Calculated properties

With optB88-vdW, we obtain for HfSi$_2$GeO$_8$ (Cmm2) a volume of 9.5 Å³ per atom. With GW (G₀W₀@r²SCAN), we obtain for ZnHfN2 (P3m1) (+4.5% uniaxial strain along [0001]) a calculated band gap of 3.01 eV. Calculations on PbRuTeO6 (P312) (+1% biaxial strain in the (0001) plane) with HSE yield a calculated band gap of 1.78 eV. With HSE, we obtain for Be2Cd2ZnHgS6 (Cm) a mean distance from Hg to its 4 nearest neighbours of 2.501 Å and a mean distance from Zn to its 4 nearest neighbours of 2.334 Å. Calculations on CaIrGe$_3$ (I4mm) with SG4 yield an energy of formation of -0.56 eV per atom. Calculations on ordered Mg$_{0.125}$Zn$_{0.875}$O (P3m1) (+3% equibiaxial strain in (0001)) with r²SCAN yield a lattice constant a of 6.672 Å, a lattice constant c of 5.024 Å, a density of 5.230 g/cm³, a mean distance to the nearest neighbour of 1.992 Å, a shortest distance from O to its first shell of neighbours of 1.988 Å and a longest distance from O to its first shell of neighbours of 2.002 Å. Calculations on Li$_4$HgP$_2$ (R$\bar{3}$m) with GGA-PBEsol yield a static permittivity of 10.2. With RPA@r²SCAN, we obtain for tetragonal SrTiO3 (I4/mcm) an energy of formation of -3.40 eV per atom. Experimentally, SrTiO3 (perovskite, Pm-3m) has a formation enthalpy of -397 kcal/mol, or -3.44 eV/atom (298 K). Calculations on silicon carbide (C2/m) (-1.2% axial strain in the [100] direction) with PET-OMat-S (machine-learned potential) yield a volume of 10.8 Å³ per atom. Measurements on unstrained SiC (R3m) find a volume of 10.35 Å³/atom (diffraction). Calculations on TlFeS$_2$ (C2/m) with HSE (remark: not the ground state; doubtful: it relaxed to a cell whose proportions differ from the given one's by over 8%) yield a density of states within about 0.4 eV of the Fermi level of 0.268 states/eV per atom. Calculations on TiRh3 (Pm-3m) with LDA yield a volume of 13.4 Å³ per atom. Experimentally, it has a volume of 13.96 Å³/atom (diffraction). Calculations on Nb3V3AlSn (R3) with HSE yield a density of states within about 0.2 eV of the Fermi level of 0.787 states/eV per atom.